LaCoSi2 [Cmcm, no. 63]; r²SCAN; density ρ 5.87 g/cc; decomposition energy (negative if stable) 27 meV per atom; density of states at the Fermi level 0.53 per eV per atom
germanium-I; r²SCAN; ε_∞ 17.52; min ω_opt(Γ) 297 cm⁻¹; highest zone-centre vibrational frequency including the LO shift 297 cm⁻¹; maximum eigenvalue of the total (electronic + ionic) static dielectric tensor 17.5; vs experiment: electronic permittivity 15.8 (table mostly at 300 K)
Pb5ZrTi4O15 (PZT 20/80) [Cmm2, no. 35]; HSE; cell volume per atom 13.7 Å^3/atom
ZnAlBS4 [I-4, no. 82]; Boltzmann equation in r²SCAN; relative coherence contribution to the lattice thermal conductivity at room temperature (BTE, r2SCAN) 0.62 %; lattice thermal conductivity anisotropy ratio κ_max/κ_min at room temperature (BTE, r2SCAN) 1.24; worst-direction phonon thermal conductivity k_ph at room temperature (Boltzmann transport, r2SCAN) 13.32 W m⁻¹ K⁻¹; average relative linewidth ⟨Γ/ω⟩ at room temperature from the r2SCAN phonon Boltzmann equation 1.02 %; directionally averaged lattice thermal conductivity κ_L at room temperature from the r2SCAN phonon BTE 14.37 W m⁻¹ K⁻¹
Mg2NbN3 [Cmc21, no. 36]; r²SCAN; compression modulus 125 GPa
Sc3Ni2In3 [P-62m, no. 189]; r²SCAN with the coupling to phonons; γ (r2SCAN, with SOC correction if any) 14.52 mJ/(mol K²)
Ca2SnSe4 [Cmmm, no. 65]; r²SCAN+rVV10; net spin moment 0.00 Bohr magnetons per atom
LiCdAlTe3 [Cm, no. 8]; HSE; computed minimum direct band gap 2.17 eV; computed band gap with SOC 1.98 eV; density ρ 4.63 g/cc; decomposition energy (negative if stable) 20 meV per atom
Er3ScS6 [P21/m, no. 11]; HSE (remark: 4f levels left out); computed energy gap 1.78 eV
MgBeSn2P4 [I-4, no. 82]; r²SCAN (remark: without LO-TO splitting); top zone-centre optical mode 520 cm⁻¹
ZrZn2In [P4/mmm, no. 123]; r²SCAN; cell volume per atom 18.1 Å^3/atom
Mn4Ta2O9 [P-3c1, no. 165]; r²SCAN with independent particles and HSE06's gap, at long wavelengths; long-wavelength birefringence in the independent-particle approximation 0.087; independent-particle refractive index in the long-wavelength limit 2.11
TaMnPd6 [P4/mmm, no. 123]; r²SCAN; visible light transmittance of a film 10 nm thick 14 %; imaginary part of the interband dielectric function averaged over 800–2500 nm 45.0; spectrally averaged (700–1350 nm) volume-normalised absorption of a small nanosphere in water 3.05 μm² per μm³; spectrally averaged (400–700 nm) volume-normalised absorption of a small nanosphere in water 9.6 μm² per μm³
ZnSiN2 [I-42d], temperature: 300; Boltzmann equation in r²SCAN; r²SCAN-calculated mean κ_ph at room temperature 54.1 W m⁻¹ K⁻¹; worst-direction phonon thermal conductivity k_ph at room temperature (Boltzmann transport, r2SCAN) 52.26 W m⁻¹ K⁻¹; lattice thermal conductivity anisotropy ratio κ_max/κ_min at room temperature (BTE, r2SCAN) 1.11; average relative linewidth ⟨Γ/ω⟩ at room temperature from the r2SCAN phonon Boltzmann equation 0.71 %; relative coherence contribution to the lattice thermal conductivity at room temperature (BTE, r2SCAN) 0.34 %
Bi2MnScO6 [C2/c, no. 15]; r²SCAN; formation energy -2.10 eV atom⁻¹
Ni5BeB2 [I4/mcm]; r²SCAN; computed energy gap 0.00 eV
ordered Ga0.875Al0.125Sb [F-43m, no. 216]; Boltzmann equation in r²SCAN+rVV10; lattice thermal conductivity anisotropy ratio κ_max/κ_min at room temperature (BTE, r2SCAN) 1.00; worst-direction phonon thermal conductivity k_ph at room temperature (Boltzmann transport, r2SCAN) 35.47 W m⁻¹ K⁻¹; average relative linewidth ⟨Γ/ω⟩ at room temperature from the r2SCAN phonon Boltzmann equation 0.50 %; directionally averaged lattice thermal conductivity κ_L at room temperature from the r2SCAN phonon BTE 35.47 W m⁻¹ K⁻¹
ordered SnTe0.25S0.75 [Pm, no. 6]; r²SCAN with the gap of HSE06, with independent particles; largest principal static electronic refractive index n(0) 3.70; Wemple–DiDomenico oscillator energy 3.0 eV
Sr4OF6 [P42/nmc, no. 137]; r²SCAN; r2SCAN Boltzmann-transport lattice thermal conductivity κ_l along the best-conducting direction at room temperature 5.30 W m⁻¹ K⁻¹
Sc5Pd3 [P63/mcm, no. 193]; r²SCAN; cell volume per atom 19.6 Å^3/atom
Li2MgHfS4 [C2/m, no. 12], temperature: 300; Boltzmann equation in r²SCAN+rVV10; directionally averaged lattice thermal conductivity κ_L at room temperature from the r2SCAN phonon BTE 2.87 W m⁻¹ K⁻¹; worst-direction phonon thermal conductivity k_ph at room temperature (Boltzmann transport, r2SCAN) 1.35 W m⁻¹ K⁻¹; lattice thermal conductivity anisotropy ratio κ_max/κ_min at room temperature (BTE, r2SCAN) 3.68; average relative linewidth ⟨Γ/ω⟩ at room temperature from the r2SCAN phonon Boltzmann equation 4.20 %; relative coherence contribution to the lattice thermal conductivity at room temperature (BTE, r2SCAN) 11.00 %
Mg2Si2As3P [C2, no. 5]; HSEsol (remark: without LO-TO splitting); top zone-centre optical mode 474 cm⁻¹
CdAl12O19 [P63/mmc], gap: HSE06, wavelength: 589, thickness: 500; an independent-particle absorption spectrum (r²SCAN+rVV10, shifted to HSE06's gap); computed offset of the absorption edge above E_g 0.64 eV; n at 589 nm 1.77; Δn at 589 nm 0.006
Tl2MnSnTe4 [I-42m], (100) surface; r²SCAN; γ_surf 0.18 J/m²
YS2 [C2/m]; HSE; lattice contribution to the a-axis thermal conductivity at room temperature (HSE06 + BTE) 9.33 W m⁻¹ K⁻¹; lattice thermal conductivity along the b axis at room temperature from the Boltzmann transport equation with HSE06 7.48 W m⁻¹ K⁻¹; HSE06 κ_ph(300 K) along the crystallographic c axis from the Peierls–Boltzmann equation 8.01 W m⁻¹ K⁻¹; phonon mean-free-path at a normalised accumulated thermal conductivity of 0.5 at room temperature (Peierls–Boltzmann equation, HSE06) 35.0 nm; directionally averaged lattice thermal conductivity κ_L of the isotopically pure crystal at room temperature from the HSE06 phonon BTE 8.29 W m⁻¹ K⁻¹; HSE06-BTE ratio of four-phonon to total scattering for heat-conducting modes at room temperature 4.0 %
Cu2CdGeTe2S2 [C2, no. 5]; HSE; computed energy gap 1.04 eV
double perovskite bismuth nickel manganese oxide(10-1) [P21/c, no. 14]; r²SCAN; γ_surf 0.91 J/m²
Th6PtC4 [C2/m, no. 12]; r²SCAN+rVV10; net spin moment 0.00 Bohr magnetons per atom
Er2NiS [Cmcm]; r²SCAN (remark: 4f moments left out); net spin moment 0.00 Bohr magnetons per atom
LiLuTeS [P3m1, no. 156]; r²SCAN+rVV10; formation energy -1.73 eV atom⁻¹
PtRhTe3 [R-3m, no. 166]; r²SCAN+D4; density ρ 9.51 g/cc; decomposition energy (negative if stable) 104 meV per atom; density of states at the Fermi level 0.30 per eV per atom
Magnéli phase V5O9 [P-1, no. 2]; r²SCAN+U; formation energy -2.50 eV atom⁻¹; vs experiment: formation enthalpy -2.512 eV/atom (powder, 298.15 K, combustion calorimetry)